β-Mg2Si
functional: OFR2
formation energy: -0.17 eV per atom
measured: formation enthalpy = -67 kJ/mol

Pt2Nb in Immm, #71
functional: SevenNet-0 (machine-learned potential)
formation energy: -0.69 eV per atom

PtAlMo6 in Pm-3, #200, 1 + 1 superlattice
functional: PBEsol
formation energy: -0.20 eV per atom

LaLuK2F8 in P4/mmm, 1 + 1 superlattice
functional: r²SCAN
formation energy: -3.97 eV per atom

Al3CuTiSc in P-6m2, #187, 2 + 2 superlattice
functional: HSE06
remark: doubtful: it includes the strain energy of another functional's geometry
formation energy: -0.40 eV per atom

ordered Fe3Al0.5Ga0.5 in P4/mmm, #123, 1 + 1 superlattice
functional: PBEsol
formation energy: -0.16 eV per atom

Al2Ta3Zr3 in R32, #155
functional: HSE06
remark: doubtful: it includes the strain energy of another functional's geometry
formation energy: -0.11 eV per atom

Heusler SnCo2Ti
functional: r²SCAN
formation energy: -0.39 eV per atom
measured: formation enthalpy = -154 kJ/mol, or -0.398 eV/atom (powder, 298 K, high-temperature direct synthesis calorimetry)